First-principles data

formula	space group	system	observed	method	remark	result
GaInNSb	No. 17	-	-	PW91	doubtful: it includes the strain energy of another functional's geometry	formation energy 0.19 eV/atom
Li6Pb5Al	P3m1	-	-	DFT-PBE	-	formation energy -0.20 eV/atom
KCl (potassium chloride)	-	-	band gap = 8.5 eV	r2SCAN+D3(BJ)	-	calculated smallest direct gap 5.910 eV
Pt4TaS10	No. 12	-3% biaxial strain in the (100) plane	-	vdW-DF-cx	doubtful	DOS near EF (about ±0.4 eV) 0.264 states/eV per atom
Al2CuAg	No. 156	-	-	DFT-PBEsol	-	mass per unit volume 6.249 g/cm^3; average nearest-neighbor distance ⟨dNN⟩ 2.625 Å; unit-cell parameter a 2.849 Å; unit-cell parameter c 8.518 Å; mean Ag-site bond distance (CN = 12) 2.790 Å
Si2GeSn	No. 115	-2.4% biaxial strain in the (001) plane	-	GFN1-xTB (tight binding)	-	volume per atom 24.4 Å3/atom
SnGeHfZrO6	No. 160	-	-	DFT-PBE	-	volume per atom 14.8 Å3/atom
Sn4Se3S	No. 221	+3.6% biaxial strain in the (111) plane	-	SevenNet-0 (machine-learned potential)	-	strain-induced change in total energy 9.951 meV per atom; mean biaxial stress (tension positive) 1.604 GPa
η-Hf3N2	R-3m	-2% uniaxial strain along [0001]	-	DFT-PBE	-	volume per atom 13.8 Å3/atom
SnSe2 (tin diselenide)	No. 72	+1% uniaxial strain along [100]	-	DFT (LDA)	-	strain-induced change in total energy 0.116 meV per atom; uniaxial stress σ (positive in tension) 0.167 GPa
Al2RhIr	No. 123	-	-	PET-OMat-S (machine-learned potential)	-	compression modulus 208 GPa
Zn2MgO3	No. 36	Cmc21 order with 33% unlike pairs	Zn2MgO3 (alloy, P63mc): band gap = 3.99 eV (film, optical transmission)	PBE+D3(BJ)	-	calculated smallest direct gap 1.308 eV
Mg2Cd3S4Se	No. 160	-	-	DFT-PBE	-	electron effective mass m* 0.17 m0
PbSiGe2	No. 8	P1 order with 50% unlike pairs	-	DFT (r2SCAN)	-	mass per unit volume 6.023 g/cm^3; average nearest-neighbor distance ⟨dNN⟩ 2.484 Å; unit-cell parameter a 7.241 Å; b lattice parameter 4.174 Å; unit-cell parameter c 7.353 Å; lattice angle β of the conventional cell 109.2 deg
Ni3Pb2S2	R-3m	-1.5% biaxial strain in the (0001) plane	unstrained Ni3Pb2S2 (R-3m): volume = 17.51 Å³/atom (diffraction)	DFT-PBE	-	volume per atom 18.0 Å3/atom
AlGaAs2	No. 156	+1.5% biaxial strain in the (0001) plane	-	DFT-PBEsol	-	direction-averaged hole mass mh (harmonic mean) 0.211 m0; strain-induced change in total energy 4.998 meV per atom; mean biaxial stress (tension positive) 2.305 GPa
AlInCs2H6	No. 225	-	-	DFT (r2SCAN)	-	direction-averaged hole mass mh (harmonic mean) 0.262 m0
RuIr3O8	R-3	-2.4% biaxial strain in the (0001) plane, other dimensions held	-	AM05	-	strain-induced change in total energy 29.05 meV per atom; mean biaxial stress (tension positive) -20.96 GPa
Cu3AgO2	No. 64	+2% biaxial strain in the (001) plane, other dimensions held	-	DFT (r2SCAN)	-	average nearest-neighbor distance ⟨dNN⟩ 1.907 Å; shortest O–neighbor distance in the first coordination shell 1.837 Å; first-shell O bond distance (max.) 1.838 Å
Bi2PtSnO6	R-3	-	-	DFT-PBE	doubtful: it relaxed to a cell whose proportions differ from the given one's by over 8%	calculated smallest direct gap 1.192 eV
Tl6SiGeF14	Cmmm	+1.2% biaxial strain in the (100) plane	-	DFT (r2SCAN)	-	strain-induced change in total energy 0.514 meV per atom; mean biaxial stress (tension positive) 0.783 GPa
TiSn2S3Se3	P3m1	+2.4% biaxial strain in the (0001) plane, other dimensions held	-	PBE+D3(BJ)	-	direction-averaged hole mass mh (harmonic mean) 0.780 m0; strain-induced change in total energy 10.76 meV per atom; mean biaxial stress (tension positive) 3.282 GPa
layered hexagonal aluminum nitride	-	at 10 GPa	AlN (2H, P63mc) at ambient pressure: band gap = 6.2 eV (direct)	GW (G₀W₀@PBE)	-	calculated bandgap 5.34 eV
Sc3Ga3In2N8	No. 6	-	-	PET-OMAD-S (machine-learned potential)	-	lowest zone-centre optic mode frequency (negative when imaginary) 80.15 cm-1
PbCdCa	No. 189	-	-	MACE-MPA-0 (machine-learned potential)	-	formation energy -0.39 eV/atom
CsCl-type iron monoaluminide	-	-	a = 2.908 Å (CsCl type, powder diffraction), density = 5.56 g/cm³	DFT-PBE	-	unit-cell parameter a 2.883 Å; mass per unit volume 5.741 g/cm^3; average nearest-neighbor distance ⟨dNN⟩ 2.497 Å; shortest Fe–neighbor distance in the first coordination shell 2.497 Å; first-shell Fe bond distance (max.) 2.497 Å
GeSi5	No. 156	-	-	GFN1-xTB (tight binding)	-	volume per atom 22.3 Å3/atom
Ta2LiNaO4	No. 164	-	-	DFT-PBE	-	formation energy -2.30 eV/atom
Ti3ZrO8	No. 8	-	-	DFT (r2SCAN)	doubtful	electron effective mass m* 2.21 m0
TaW3S4Se4	P3m1	-1% uniaxial strain along [1-100]	-	PBE+D3(BJ)	-	⟨ε⊥⟩ 0.177 %
GaInSeTe	No. 160	-	-	DFT (r2SCAN)	-	direction-averaged hole mass mh (harmonic mean) 0.191 m0
Sn4Si4Te9S3	No. 1	-	-	rVV10	-	formation energy -0.23 eV/atom